First-principles data

Compound & Space group & System & measured & Method & Remark & Result \\
\hline
Bi$_{2}$CuTi$_{4}$ & C2/c & neutral Ti-on-Bi antisite, calculated in a cell of 28 atoms & - & r²SCAN+rVV10 & - & density of states N(E) averaged over approximately E$_{F}$ ± 0.4 eV 1.157 states/eV per atom \\
Nb$_{2}$C (niobium subcarbide) & Pbcn & Ta substitutional on Nb, 1-in-16 replacement & - & HSE06 hybrid DFT & - & density of states N(E) averaged over approximately E$_{F}$ ± 0.4 eV 0.334 states/eV per atom \\
Zn$_{4}$PdHf & P4/mmm & - & - & r²SCAN+SOC & - & density of states N(E) averaged over approximately E$_{F}$ ± 0.4 eV 0.435 states/eV per atom \\
ZnCu$_{2}$GeS$_{2}$Te$_{2}$ & Fmm2 & neutral Zn-on-Te antisite, calculated in a cell of 32 atoms & - & HSE06 hybrid DFT & - & density of states N(E) averaged over approximately E$_{F}$ ± 0.4 eV 0.050 states/eV per atom \\
Bi$_{3}$Hf$_{2}$Cu & P$\bar{4}$m2 & neutral interstitial Bi, calculated in a cell of 24 atoms & - & SG4 & - & density of states N(E) averaged over approximately E$_{F}$ ± 0.4 eV 0.464 states/eV per atom \\
RhVNb$_{2}$ & P4$_{2}$/mmc & W substitutional on vanadium, 1-in-8 replacement & - & DFT (PBEsol) & - & density of states N(E) averaged over approximately E$_{F}$ ± 0.4 eV 1.027 states/eV per atom \\
InAg$_{2}$Au & P4/mmm & neutral missing Au atom, calculated in a cell of 32 atoms & - & GAM & - & density of states N(E) averaged over approximately E$_{F}$ ± 0.4 eV 0.306 states/eV per atom \\
LuLi4Ag & P6/mmm & - & - & r²SCAN+D3(BJ)+SOC & - & density of states N(E) averaged over approximately E$_{F}$ ± 0.4 eV 0.541 states/eV per atom \\
B19 AuTi & - & - & ordered moment 0.15 μB (orthorhombic Pmma, for Ti, neutron diffraction) & DFT (PBEsol) & - & density of states N(E) averaged over approximately E$_{F}$ ± 0.4 eV 1.076 states/eV per atom; DOS spin polarization near E$_{F}$ 7.76 %; Hill shear modulus 54.07 GPa; Young's modulus (Voigt–Reuss–Hill average) 144.9 GPa; largest atomic spin magnetic moment 0.475 μB; Hill-averaged Poisson ratio 0.340 \\
Y$_{4}$SiSeS$_{2}$ & P2/m & Hf substitutional on Y (next to 3 S, 1 Se and 2 Si), 1-in-16 replacement & - & r2SCAN meta-GGA & - & density of states N(E) averaged over approximately E$_{F}$ ± 0.4 eV 0.333 states/eV per atom \\
Ag$_{3}$Pd$_{2}$Mg$_{3}$ & P$\bar{6}$2m & - & - & r²SCAN+rVV10 & - & density of states N(E) averaged over approximately E$_{F}$ ± 0.4 eV 0.313 states/eV per atom \\
Cu$_{7}$Ir & Fm$\bar{3}$m & neutral Cu-on-Ir antisite, calculated in a cell of 32 atoms & - & r²SCAN+SOC & - & density of states N(E) averaged over approximately E$_{F}$ ± 0.4 eV 0.417 states/eV per atom \\
V2O3 & R-3 & - & V2O3 (monoclinic, C2/c): ordered moment 1.2 μB (for V, neutron diffraction) & HSE06 hybrid DFT & doubtful: it relaxed to a cell whose proportions differ from the given one's by over 8% & density of states N(E) averaged over approximately E$_{F}$ ± 0.4 eV 0.000 states/eV per atom; largest atomic spin magnetic moment 1.741 μB \\
Ni$_{9}$TaSi$_{2}$ & P4/mmm & neutral missing Ni atom (site 2 of 4), calculated in a cell of 48 atoms & - & r2SCAN meta-GGA & - & density of states N(E) averaged over approximately E$_{F}$ ± 0.4 eV 0.442 states/eV per atom \\
MoTa$_{6}$C$_{7}$ & C2/m & Hf substitutional on Ta (site 1 of 3), 1-in-18 replacement & - & DFT (PBEsol) & - & density of states N(E) averaged over approximately E$_{F}$ ± 0.4 eV 0.333 states/eV per atom \\
In$_{4}$Ag$_{5}$Au$_{3}$ & P3m1 & neutral Ag-on-In antisite (site 2 of 4), calculated in a cell of 48 atoms & - & r²SCAN+D3(BJ)-ATM & - & density of states N(E) averaged over approximately E$_{F}$ ± 0.4 eV 0.278 states/eV per atom \\